First-principles data

Calculations on NiPt<sub>2</sub> (space group Fm-3m, no. 225) with DFT (PBE) yield a V/N of 16.0 Å³ per atom.
With GFN1-xTB (tight binding), we obtain for B<sub>7</sub>N<sub>8</sub>Sb (space group Cm, no. 8) (-1.5% [010] uniaxial strain) a V/N of 10.9 Å³ per atom.
With EAM (force field), we obtain for TaTiW (space group Imma, no. 74) (-1.2% [001] uniaxial strain) a V/N of 18.1 Å³ per atom.
In the lab, NaMnO2 (C2/m) shows a volume of 10.70 Å³/atom (diffraction). Calculations on sodium manganese(III) oxide (NaMnO<sub>2</sub>) (space group P-1, no. 2) with MACE-MPA-0+D3(BJ) (machine-learned potential) yield a V/N of 11.2 Å³ per atom.
When unstrained CaZrO3 (Pm-3m) is measured, the volume is 12.99 Å³/atom (diffraction). Calculations on calcium zirconium trioxide (CaZrO<sub>3</sub>) (space group P3m1, no. 156) (-2% equibiaxial strain in (0001)) with DFT-LDA yield a V/N of 11.8 Å³ per atom.
Calculations on Au<sub>2</sub>O<sub>3</sub>Sc<sub>2</sub>Se<sub>3</sub> (space group C2, no. 5) (+1% [100] uniaxial strain) with PET-OMAD-S+D3(BJ) (machine-learned potential) yield a V/N of 16.8 Å³ per atom.
With DFT (PBEsol), we obtain for MoO<sub>6</sub>W (space group P4/mmm, no. 123) (at a pressure of 10 GPa) a V/N of 13.2 Å³ per atom.
Calculations on AgAuIn<sub>6</sub> (space group R-3m, no. 166) with DFT (PBE) yield a V/N of 26.1 Å³ per atom.
With PET-MAD-S 1.6 (machine-learned potential), we obtain for ISe<sub>8</sub>V<sub>2</sub> (space group I422, no. 97) (-1.5% [110] uniaxial strain) a V/N of 26.7 Å³ per atom.
When unstrained ZnS (8-layer polytype, P63mc) is measured, the volume is 19.71 Å³/atom (diffraction). With Stillinger-Weber (force field), we obtain for 8H-zinc monosulfide (space group P6<sub>3</sub>mc, no. 186) (-1.5% [0001] uniaxial strain) a V/N of 19.7 Å³ per atom.
Calculations on I<sub>2</sub>SSb<sub>2</sub>Se (space group Pmn2<sub>1</sub>, no. 31) (-2.4% [010] uniaxial strain) with MACE-MPA-0+D3(BJ) (machine-learned potential) yield a V/N of 30.6 Å³ per atom.
With optB86b-vdW, we obtain for FHY (space group F-43m, no. 216) a V/N of 13.0 Å³ per atom.
With SevenNet-l3i5 (machine-learned potential), we obtain for MgCdSnGeO6 (space group R3) a V/N of 11.7 Å³ per atom.
With rev-vdW-DF2, we obtain for Bi<sub>2</sub>CoNiO<sub>6</sub> (space group P4mm, no. 99) a V/N of 11.6 Å³ per atom.
Experimentally, Ge (Fd-3m) has a volume of 22.64 Å³/atom (298 K, diffraction). Calculations on germanium (Ge) with DFT (PBEsol) yield a V/N of 23.0 Å³ per atom.
Calculations on Li5AgCl6 (space group P-3m1) (-3% uniaxial strain along [1-100]) with DFT (PBEsol) yield a V/N of 16.7 Å³ per atom.
When ZrAl3 (I4/mmm) at ambient pressure is measured, the volume is 17.26 Å³/atom (diffraction). Calculations on D023 zirconium trialuminide (at a pressure of 10 GPa) with DFT (r2SCAN) yield a V/N of 15.9 Å³ per atom.
With PET-OMAD-S (machine-learned potential), we obtain for cesium hexaiodozirconate (Cs<sub>2</sub>ZrI<sub>6</sub>) (space group Fm-3m, no. 225) (-0.8% equibiaxial strain in (001)) a V/N of 41.9 Å³ per atom.
Calculations on Bi<sub>2</sub>Fe<sub>2</sub>K<sub>2</sub>O<sub>7</sub> (space group P-3m1, no. 164) with PBE+U yield a V/N of 20.5 Å³ per atom.
With DFT (PBE), we obtain for As<sub>4</sub>LaSr<sub>2</sub>Ta (space group C2/m, no. 12) a V/N of 26.7 Å³ per atom.
Calculations on C<sub>4</sub>HfTa<sub>3</sub> (space group Pm-3m, no. 221) (at a pressure of 5 GPa) with DFT (r2SCAN) yield a V/N of 11.2 Å³ per atom.
Calculations on Mo<sub>2</sub>Se<sub>3</sub>Te (space group P3m1, no. 156) (+2.4% [11-20] uniaxial strain) with PBE+D3(BJ) yield a V/N of 21.1 Å³ per atom.
Calculations on GeSi<sub>3</sub>Ti<sub>4</sub> (space group Cmmm, no. 65) with DFT-LDA yield a V/N of 14.2 Å³ per atom.
Calculations on AuGaSe<sub>2</sub> (space group P3m1, no. 156) with DFT (PBE) yield a V/N of 26.8 Å³ per atom.